First-principles data

Calculations on BiSrO$_2$Br (space group #11) with PBEsol yield a volume of 22.6 Å³/atom. As measured, BiSrO2Br (Cmcm) has a volume of 20.88 Å³/atom (diffraction).
With r2SCAN, we obtain for LuY$_3$S$_4$Te$_2$ (space group #5) a volume of 29.8 Å³/atom.
Calculations on ZnAg$_6$Au$_5$ (space group #71) with r2SCAN yield a lattice constant a of 4.033 Å, a lattice constant b of 8.394 Å, a lattice constant c of 12.14 Å, a density of 13.72 g/cm³, a mean distance to the nearest neighbour of 2.838 Å and a shortest distance between two atoms of 2.771 Å.
Calculations on PdRh$_2$Ti$_3$(101) surface (space group #123) (11.2 Å film) with rMS-RPBEl yield a work function of 3.83 eV.
With vdW-DF2, we obtain for the (001) surface of Na2Li2HfO4 (space group C2/m) (12.2 Å film) (remark: doubtful: it includes the strain energy of another functional's geometry) a surface energy of 0.56 J/m2.
Calculations on Ta$_2$Zr(10$\bar{1}$0) surface (space group #194) (9.6 Å film) with LDA yield a work function of 3.51 eV.
With OFR2, we obtain for a Pb-for-Sc substitution (Pb$_{Sc}$) in Sc$_2$BaO$_4$ (space group #141) (1 in 8) (remark: doubtful) a net spin moment of the cell of 0.499 μB and a largest spin moment on one atom of 0.101 μB.
Calculations on AgPd$_2$Sb(110) surface (space group #225) (9.1 Å film) with LDA (remark: doubtful) yield a density of states within about 0.2 eV of the Fermi level of 0.492 states/eV per atom.
Calculations on Hf2Nb2S5Te3 (space group Pm) with HISS yield a density of states within about 0.4 eV of the Fermi level of 0.377 states/eV per atom.
Calculations on Ru$_2$YGeSi(100) surface (space group #107) (4.2 Å film) with LDA yield a work function of 4.67 eV.
With r²SCAN+SOC, we obtain for the (101) surface of BaBiS2F (space group P4/nmm) (11.8 Å film) (remark: doubtful: it includes the strain energy of another functional's geometry) a surface energy of 0.49 J/m2.
Calculations on Cu$_2$Si(10$\bar{1}$0) surface (space group #189) (15.9 Å film) with LDA (remark: doubtful: it includes the strain energy of another functional's geometry) yield a surface energy of 1.41 J/m2.
With PET-OMat-S (machine-learned potential), we obtain for a Li-for-Cu substitution (Li$_{Cu}$) (next to 8 Al, 5 Cu and 1 Ir) in Al$_8$Cu$_3$Co$_4$Ir (space group #25) (1 in 6) a substitution energy of 0.01 eV.
Calculations on Pb$_4$Rb$_3$CsBr$_{12}$ (space group #229) with PET-OMAD-S (machine-learned potential) yield a formation energy of -1.34 eV/atom.
With r2SCAN, we obtain for a Ni-for-Si substitution (Ni$_{Si}$) (4-fold site) in Pt$_2$ScSi$_2$ (space group #129) (1 in 16) (remark: doubtful) a substitution energy of 0.55 eV.
With HSE06, we obtain for InRh$_2$Ba(11$\bar{2}$0) surface (space group #166) (9.2 Å film) a density of states within about 0.2 eV of the Fermi level of 0.387 states/eV per atom.
With PET-OMAD-S (machine-learned potential), we obtain for Al$_3$Pd$_4$Hf(11$\bar{2}$0) surface (space group #166) (4.4 Å film) a surface energy of 1.36 J/m2.
Calculations on InHf$_4$Te$_8$ (space group #166) with optB86b-vdW yield a density of states within about 0.4 eV of the Fermi level of 0.366 states/eV per atom.
Calculations on neutral Hf on the vanadium site (Hf$_{V}$) (site 2 of 2) in V$_3$HfC$_4$ (space group #166) (32-atom cell) with HSE06 yield a density of states within about 0.4 eV of the Fermi level of 0.332 states/eV per atom.
With MVS, we obtain for a two-dimensional (2D) nanosheet of NbRhSe$_2$Te$_2$ (space group #6) (1 layer) (remark: doubtful) an ionization potential of 5.40 eV.
Calculations on a (001) film of TiSe2 (about 8 Å thick) with sX-LDA yield an electron affinity of 5.63 eV.
With r2SCAN, we obtain for a neutral Al-site vacancy (V$_{Al}$) (site 2 of 5) in ordered In$_{0.125}$Al$_{0.875}$N (space group #8) (32-atom cell) a mean outward shift of the defect site's first shell of neighbours of 0.244 Å and a largest shift of a host atom of 0.326 Å.
Calculations on a Te-for-As substitution (Te$_{As}$) in B$_4$PAsSb$_2$ (space group #160) (1 in 4) with r²SCAN+D3(BJ)-ATM yield a calculated widest gap near the Fermi level of 0.660 eV and a calculated gap between filled and empty levels of 0.000 eV.
Calculations on the neutral La self-interstitial (La$_{i}$) in In$_{12}$La$_3$Ca (space group #123) (32-atom cell) with r2SCAN (remark: doubtful: a label or description may not fit the structure that was computed) yield a largest shift of a host atom of 3.168 Å.
With r2SCAN, we obtain for Ru$_2$CaSiP (space group #42) a volume of 16.4 Å³/atom.
With HISS, we obtain for AgCu2Al2 (space group P4/mbm) a density of states within about 0.4 eV of the Fermi level of 0.180 states/eV per atom.
Calculations on Sn$_2$In$_2$AuSb (space group #166) with HSE06 yield a calculated band gap of 0.00 eV.
With PBEsol, we obtain for Bi$_2$CuAgSr$_2$ (space group #38) a volume of 28.1 Å³/atom.
Calculations on CrRu3 (space group Pmmn) with r²SCAN+rVV10 yield a formation energy of 0.09 eV/atom.
Calculations on a (110) film of CsSnS3 (about 7 Å thick, with Se for the outermost S) with PBEsol yield an electron affinity of 3.20 eV.
With HSE06, we obtain for Bi$_2$NiO$_6$(001) surface (space group #136) (4.9 Å film) an ionization potential of 5.73 eV.
Calculations on Pt substituting for Mg in ilmenite-type MgGeO3 (space group R-3) (1 in 8) with WC yield a net spin moment of the cell of 2 μB and a largest spin moment on one atom of 1.308 μB.